With PBEsol0, we obtain for Ga1 In3 N4 in Pm (+3.6% shear deformation between [010] and [100]) a computed VBM–CBM gap of 1.66 eV.
Calculations on 3R-MoSe2 in R3m with GW (G₀W₀@PBE) yield a computed VBM–CBM gap of 1.04 eV. As measured, MoSe2 (R3m) has an optical gap of 1.54 eV (nanostructure, 1 layer, photoluminescence).